Simulation summary

Cd6STe5 [P-4m2, tetragonal] was studied in Stillinger-Weber (force field), where its Hill-averaged shear modulus G_H equals 21.95 GPa, its VRH Young's modulus equals 56.68 GPa, its stiffness matrix element C11 equals 76.06 GPa, its stiffness matrix element C12 equals 25.40 GPa, its stiffness matrix element C13 equals 33.88 GPa and its stiffness matrix element C33 equals 68.70 GPa.
Within optB88-vdW, Sc4In3N7 [C2/m, monoclinic] (under uniaxial strain of -2% in the [010] direction) is found to have an electron band mass of 0.91 m_0.
scheelite-type silver pertechnetate was studied in DFT (LDA), where its mean atomic volume equals 12.2 Å^3/atom. Experiment gives it a volume of 13.84 Å³/atom (100 K, diffraction).
MgZnO2 [R-3m, rhombohedral] (biaxially strained by -2.4% in the (0001) plane) was studied in rigid-ion Morse (force field), where its strain energy equals 13.18 meV/atom and its mean in-plane normal stress in the tension-positive convention equals -9.860 GPa.